Relaxed structures from a DFT study of vanadium (V, which isn't a vacancy) on Ge's site in GeSe (Pnma)

They can include metastable forms and reference structures, such as a clean host or a free molecule. Learned potentials proposed many of the starting structures, and made any amorphous part.

A periodic cell (23 Ge, 24 Se and 1 V atoms, charge +3, net moment 2 μB), relaxed in DD-RSH-CAM with forces of up to 0.10 eV/Å left:
48
Lattice="0 -3.7969 -9.0978 0 -11.3908 0 -10.9665 0 -4.5489" pbc="T T T"
Se -9.352 -12.363 -11.791
Se -9.398 -4.572 -11.771
Se -9.326 -8.462 -11.534
Ge -7.015 -12.273 -10.805
Ge -6.924 -8.465 -10.78
Ge -7.018 -4.601 -10.774
Ge -1.364 -8.638 -9.47
Ge -1.409 -12.428 -9.444
Ge -1.439 -4.876 -9.424
Se -7.419 -10.372 -9.141
Se -7.324 -6.532 -9.133
Se -7.503 -2.727 -9.091
Se -3.892 -12.458 -9.014
Se -3.868 -8.659 -9.037
Se -3.936 -4.871 -9.025
Ge -9.765 -6.564 -8.461
Ge -9.819 -10.395 -8.376
Ge -9.938 -2.841 -8.372
Ge -4.234 -10.549 -7.362
Ge -4.232 -6.777 -7.355
Ge -4.274 -2.981 -7.35
Se -1.722 -10.464 -6.865
Se -1.766 -2.87 -6.858
Se -1.709 -6.674 -6.834
Se -9.32 -4.709 -6.798
Se -9.311 -8.57 -6.662
Se -9.324 -12.15 -6.558
Ge -6.781 -12.282 -6.324
Ge -6.725 -8.411 -6.301
Ge -6.777 -4.63 -6.311
Ge -1.131 -12.349 -5.281
Ge -1.106 -4.737 -5.286
Ge -1.092 -8.583 -5.241
Se -6.88 -10.358 -4.655
Se -7.031 -6.523 -4.611
Se -7.07 -2.764 -4.611
Se -3.553 -12.401 -4.468
V -9.321 -10.337 -4.534
Se -3.519 -4.824 -4.46
Se -3.528 -8.632 -4.443
Ge -9.553 -6.521 -4.189
Ge -9.584 -2.817 -4.171
Ge -4.046 -2.923 -2.873
Ge -4.019 -10.521 -2.809
Ge -4.017 -6.729 -2.846
Se -1.625 -10.555 -2.016
Se -1.614 -6.749 -2.035
Se -1.651 -2.946 -2.043

A periodic cell (23 Ge, 24 Se and 1 V atoms, charge -3), relaxed in DD-RSH-CAM:
48
Lattice="0 -3.7969 -9.0978 0 -11.3908 0 -10.9665 0 -4.5489" pbc="T T T"
Ge -9.844 -10.411 -13.029
Ge -9.95 -6.59 -13.016
V -10.314 -14.236 -12.589
Se -9.277 -8.519 -11.373
Se -9.5 -12.218 -11.298
Se -9.466 -4.832 -11.273
Ge -6.966 -12.294 -11.05
Ge -6.933 -4.693 -11.086
Ge -6.772 -8.488 -10.925
Ge -0.895 -12.837 -9.423
Ge -0.876 -4.183 -9.44
Se -7.06 -2.818 -9.353
Se -7.047 -10.422 -9.262
Se -7.013 -6.567 -9.258
Se -3.655 -8.559 -9.036
Se -3.285 -4.645 -8.969
Se -3.324 -12.441 -8.93
Ge -9.54 -10.394 -8.805
Ge -9.512 -6.605 -8.833
Ge -9.508 -2.823 -8.786
Ge -3.928 -10.519 -7.362
Ge -3.882 -6.595 -7.385
Ge -3.848 -2.87 -7.243
Se -9.296 -12.326 -7.126
Se -9.322 -8.495 -7.063
Se -9.31 -4.727 -7.07
Se -1.55 -10.412 -6.598
Se -1.551 -6.642 -6.579
Se -1.438 -2.881 -6.448
Ge -6.925 -4.689 -6.256
Ge -7.005 -12.169 -6.13
Ge -7.028 -8.65 -6.145
Ge -1.324 -12.301 -4.842
Ge -1.402 -8.527 -4.846
Se -7.362 -6.616 -4.616
Se -3.949 -4.773 -4.602
Ge -1.409 -4.787 -4.572
Se -7.439 -2.793 -4.617
Se -3.843 -12.351 -4.547
Se -7.926 -10.433 -4.503
Se -3.927 -8.577 -4.548
Ge -4.199 -6.668 -2.869
Ge -4.114 -2.897 -2.855
Ge -4.079 -10.475 -2.771
Se -1.604 -10.4 -2.435
Se -1.671 -2.875 -2.413
Se -1.759 -6.703 -2.348
Ge -1.293 -4.783 -0.808

A periodic cell (23 Ge, 24 Se and 1 V atoms, charge -3, net moment 2 μB), relaxed in DD-RSH-CAM:
48
Lattice="0 -3.7969 -9.0978 0 -11.3908 0 -10.9665 0 -4.5489" pbc="T T T"
Ge -9.822 -10.405 -13.01
Ge -9.895 -6.61 -12.969
V -10.28 -14.28 -12.585
Se -9.247 -8.51 -11.363
Se -9.392 -12.223 -11.313
Se -9.306 -4.843 -11.243
Ge -6.864 -12.29 -10.965
Ge -6.725 -8.491 -10.862
Ge -6.779 -4.713 -10.946
Ge -1.107 -4.206 -9.538
Se -7.023 -10.422 -9.19
Se -7.025 -2.808 -9.249
Se -3.668 -8.555 -9.063
Se -6.988 -6.602 -9.143
Se -3.448 -12.438 -9
Se -3.484 -4.629 -8.981
Ge -9.496 -6.612 -8.786
Ge -9.508 -2.811 -8.756
Ge -9.523 -10.398 -8.736
Ge -3.945 -10.507 -7.379
Ge -3.894 -6.628 -7.347
Ge -3.981 -2.796 -7.236
Se -9.294 -12.325 -7.068
Se -9.316 -4.711 -7.056
Se -9.321 -8.505 -7.01
Se -1.547 -10.451 -6.679
Se -1.528 -6.618 -6.621
Se -1.544 -2.916 -6.51
Ge -6.909 -4.698 -6.262
Ge -6.974 -8.632 -6.164
Ge -6.946 -12.211 -6.148
Ge -1.327 -12.33 -4.917
Ge -1.41 -8.531 -4.941
Se -3.851 -12.343 -4.568
Se -3.931 -8.598 -4.619
Se -7.326 -6.621 -4.608
Se -3.987 -4.756 -4.633
Ge -1.454 -4.795 -4.558
Se -7.375 -2.811 -4.605
Se -7.784 -10.447 -4.53
Ge -4.237 -6.682 -2.921
Ge -4.109 -10.461 -2.775
Ge -4.16 -2.875 -2.844
Se -1.599 -10.398 -2.451
Se -1.78 -6.675 -2.431
Se -1.702 -2.862 -2.392
Ge -1.298 -4.785 -0.813
Ge -1.009 -8.905 -0.451

A periodic cell (23 Ge, 24 Se and 1 V atoms, charge +2, net moment 1 μB), relaxed in DD-RSH-CAM:
48
Lattice="0 -3.7969 -9.0978 0 -11.3908 0 -10.9665 0 -4.5489" pbc="T T T"
Se -9.327 -12.409 -11.802
Se -9.388 -4.578 -11.787
Se -9.296 -8.485 -11.539
Ge -6.983 -12.302 -10.828
Ge -6.887 -8.478 -10.799
Ge -7.012 -4.623 -10.777
Ge -1.348 -12.434 -9.555
Ge -1.309 -8.6 -9.517
Ge -1.413 -4.787 -9.52
Se -7.358 -10.4 -9.164
Se -3.812 -8.611 -9.054
Se -7.289 -6.555 -9.136
Se -7.476 -2.742 -9.1
Se -3.823 -12.425 -9.033
Se -3.89 -4.812 -9.047
Ge -9.774 -10.411 -8.403
Ge -9.745 -6.587 -8.449
Ge -9.918 -2.831 -8.335
Ge -4.181 -10.512 -7.396
Ge -4.167 -6.722 -7.375
Ge -4.217 -2.929 -7.357
Se -1.702 -10.474 -6.816
Se -1.669 -6.662 -6.811
Se -9.283 -4.733 -6.782
Se -1.738 -2.855 -6.792
Se -9.256 -8.603 -6.658
Se -9.281 -12.175 -6.597
Ge -6.707 -12.303 -6.319
Ge -6.65 -8.445 -6.277
Ge -6.734 -4.652 -6.314
Ge -1.239 -8.575 -5.167
Ge -1.187 -4.738 -5.197
Ge -1.286 -12.344 -5.147
Se -6.883 -10.395 -4.648
Se -7.004 -6.55 -4.611
Se -7.06 -2.788 -4.614
Se -3.721 -12.407 -4.479
V -9.306 -10.364 -4.545
Se -3.684 -8.603 -4.476
Se -3.611 -4.824 -4.441
Ge -9.517 -6.556 -4.183
Ge -9.574 -2.835 -4.169
Ge -4.126 -10.508 -2.813
Ge -4.047 -6.725 -2.798
Ge -4.093 -2.936 -2.822
Se -1.676 -10.514 -2.154
Se -1.591 -6.723 -2.107
Se -1.649 -2.895 -2.097

A periodic cell (23 Ge, 24 Se and 1 V atoms, charge -1, net moment 4 μB), relaxed in DD-RSH-CAM:
48
Lattice="0 -3.7969 -9.0978 0 -11.3908 0 -10.9665 0 -4.5489" pbc="T T T"
Ge -9.713 -10.439 -13.051
Ge -9.695 -6.657 -13.021
V -10.344 -14.336 -12.717
Se -9.43 -12.279 -11.351
Se -9.278 -8.554 -11.388
Se -9.333 -4.87 -11.278
Ge -6.944 -12.321 -10.975
Ge -6.771 -8.519 -10.858
Ge -6.846 -4.735 -10.94
Se -7.094 -2.829 -9.268
Se -7.099 -10.439 -9.211
Se -7.035 -6.637 -9.152
Se -3.466 -12.368 -9.088
Se -3.685 -8.546 -9.025
Se -3.605 -4.737 -9.04
Ge -9.578 -10.442 -8.706
Ge -9.533 -6.635 -8.733
Ge -9.553 -2.871 -8.726
Ge -4.043 -10.521 -7.423
Ge -4.019 -2.808 -7.425
Ge -4.04 -6.649 -7.35
Se -9.31 -12.376 -7.052
Se -9.352 -8.536 -6.984
Se -9.289 -4.746 -7.008
Se -1.614 -10.402 -6.694
Se -1.615 -6.625 -6.631
Se -1.599 -2.889 -6.63
Ge -6.866 -4.738 -6.285
Ge -6.94 -12.21 -6.175
Ge -6.984 -8.664 -6.164
Ge -1.281 -12.297 -5.024
Ge -1.393 -8.53 -4.955
Ge -1.365 -4.827 -4.803
Se -7.778 -10.48 -4.557
Se -7.266 -6.644 -4.613
Se -7.264 -2.837 -4.619
Se -3.796 -12.335 -4.504
Se -3.889 -8.523 -4.506
Se -3.874 -4.682 -4.499
Ge -4.126 -10.426 -2.817
Ge -4.145 -6.607 -2.804
Ge -4.106 -2.81 -2.781
Se -1.66 -6.57 -2.373
Se -1.613 -10.417 -2.349
Se -1.58 -2.786 -2.206
Ge -0.965 -8.692 -0.568
Ge -1.234 -4.783 -0.624
Ge -1.211 -0.813 -0.644

A periodic cell (23 Ge, 24 Se and 1 V atoms, charge -2, net moment 5 μB), relaxed in DD-RSH-CAM:
48
Lattice="0 -3.7969 -9.0978 0 -11.3908 0 -10.9665 0 -4.5489" pbc="T T T"
Ge -9.74 -10.413 -13.007
Ge -9.739 -6.596 -12.972
V -10.335 -14.249 -12.681
Se -9.279 -8.512 -11.369
Se -9.386 -12.231 -11.298
Se -9.322 -4.801 -11.266
Ge -6.903 -12.279 -10.905
Ge -6.833 -4.681 -10.921
Ge -6.754 -8.485 -10.83
Se -7.071 -10.393 -9.155
Se -7.094 -2.797 -9.206
Se -3.452 -12.412 -9.078
Se -3.703 -8.597 -9.088
Se -7.029 -6.587 -9.149
Se -3.42 -4.764 -9.014
Ge -9.539 -6.591 -8.759
Ge -9.583 -10.392 -8.715
Ge -9.577 -2.82 -8.721
Ge -4.011 -10.543 -7.444
Ge -3.989 -6.659 -7.387
Ge -3.936 -2.886 -7.405
Se -9.337 -12.326 -7.031
Se -9.334 -8.482 -6.994
Se -9.33 -4.707 -7.02
Se -1.606 -10.446 -6.691
Se -1.61 -6.689 -6.619
Se -1.543 -2.883 -6.585
Ge -6.899 -4.689 -6.285
Ge -6.964 -12.16 -6.163
Ge -6.97 -8.608 -6.16
Ge -1.323 -12.33 -4.971
Ge -1.418 -8.573 -4.939
Se -3.983 -4.781 -4.677
Ge -1.444 -4.838 -4.707
Se -7.289 -6.595 -4.606
Se -7.296 -2.783 -4.612
Se -3.836 -12.35 -4.52
Se -7.783 -10.416 -4.547
Se -3.922 -8.642 -4.51
Ge -4.233 -6.666 -2.915
Ge -4.175 -2.925 -2.9
Ge -4.06 -10.511 -2.732
Se -1.759 -6.65 -2.43
Se -1.698 -2.911 -2.409
Se -1.544 -10.447 -2.303
Ge -1.291 -4.793 -0.767
Ge -0.923 -0.862 -0.596
Ge -0.955 -8.678 -0.535

A periodic cell (23 Ge, 24 Se and 1 V atoms, charge -2, net moment 3 μB), relaxed in DD-RSH-CAM with forces of up to 0.10 eV/Å left:
48
Lattice="0 -3.7969 -9.0978 0 -11.3908 0 -10.9665 0 -4.5489" pbc="T T T"
Ge -9.749 -10.393 -13.007
Ge -9.744 -6.619 -12.999
V -10.267 -14.224 -12.625
Se -9.236 -8.503 -11.351
Se -9.357 -12.204 -11.282
Se -9.326 -4.821 -11.263
Ge -6.871 -12.283 -10.883
Ge -6.839 -4.674 -10.894
Ge -6.728 -8.477 -10.808
Se -7.106 -2.795 -9.184
Se -3.477 -12.465 -9.109
Se -7.058 -10.395 -9.142
Se -3.698 -8.579 -9.094
Se -7.032 -6.575 -9.124
Se -3.464 -4.702 -9.028
Ge -9.564 -10.382 -8.691
Ge -9.542 -6.595 -8.726
Ge -9.594 -2.805 -8.682
Ge -3.984 -10.553 -7.479
Ge -3.954 -6.636 -7.403
Ge -3.971 -2.855 -7.374
Se -9.335 -12.306 -7.009
Se -9.336 -8.486 -6.974
Se -9.326 -4.7 -6.989
Se -1.589 -10.469 -6.719
Se -1.583 -6.665 -6.634
Se -1.554 -2.93 -6.547
Ge -6.891 -4.684 -6.266
Ge -6.958 -12.169 -6.157
Ge -6.963 -8.594 -6.154
Ge -1.325 -12.358 -4.983
Ge -1.417 -8.571 -4.993
Se -3.981 -4.813 -4.666
Se -3.854 -12.368 -4.584
Se -3.933 -8.627 -4.563
Se -7.275 -6.591 -4.591
Ge -1.438 -4.855 -4.615
Se -7.276 -2.784 -4.594
Se -7.753 -10.409 -4.534
Ge -4.221 -6.679 -2.911
Ge -4.166 -2.932 -2.926
Ge -4.119 -10.512 -2.837
Se -1.574 -10.471 -2.442
Se -1.758 -6.683 -2.432
Se -1.722 -2.916 -2.426
Ge -1.302 -4.796 -0.812
Ge -1.003 -8.955 -0.551
Ge -1.008 -0.574 -0.536

A periodic cell (24 Ge and 24 Se atoms), relaxed in HSE06:
48
Lattice="0 -3.7969 -9.0978 0 -11.3908 0 -10.9665 0 -4.5489" pbc="T T T"
Se -9.257 -12.304 -11.464
Se -9.257 -8.507 -11.464
Se -9.255 -4.71 -11.463
Ge -6.787 -8.473 -10.854
Ge -6.785 -12.276 -10.845
Ge -6.784 -4.682 -10.846
Se -7.125 -10.377 -9.179
Se -7.121 -6.587 -9.173
Se -7.119 -2.794 -9.172
Se -3.754 -12.388 -9.055
Se -3.748 -8.596 -9.059
Se -3.757 -4.795 -9.064
Ge -9.589 -10.411 -8.611
Ge -9.587 -6.608 -8.61
Ge -9.585 -2.817 -8.611
Ge -4.091 -10.5 -7.382
Ge -4.091 -6.702 -7.391
Ge -4.091 -2.907 -7.388
Se -9.263 -12.306 -6.929
Se -9.258 -8.504 -6.935
Se -9.254 -4.708 -6.93
Se -1.628 -10.468 -6.753
Se -1.63 -6.672 -6.758
Se -1.631 -2.876 -6.753
Ge -6.796 -12.268 -6.302
Ge -6.798 -8.473 -6.294
Ge -6.791 -4.677 -6.294
Ge -1.314 -12.368 -5.075
Ge -1.314 -8.565 -5.073
Ge -1.311 -4.773 -5.08
Se -7.141 -10.385 -4.623
Se -7.142 -6.585 -4.623
Se -7.141 -2.785 -4.63
Se -3.782 -12.394 -4.523
Se -3.783 -8.59 -4.521
Se -3.781 -4.794 -4.515
Ge -9.601 -10.411 -4.037
Ge -9.602 -6.613 -4.039
Ge -9.601 -2.815 -4.039
Ge -4.126 -10.502 -2.852
Ge -4.115 -6.7 -2.841
Ge -4.12 -2.906 -2.841
Se -1.649 -10.468 -2.246
Se -1.639 -6.673 -2.235
Se -1.644 -2.877 -2.239
Ge -1.283 -8.571 -0.577
Ge -1.293 -4.77 -0.56
Ge -1.286 -0.969 -0.582
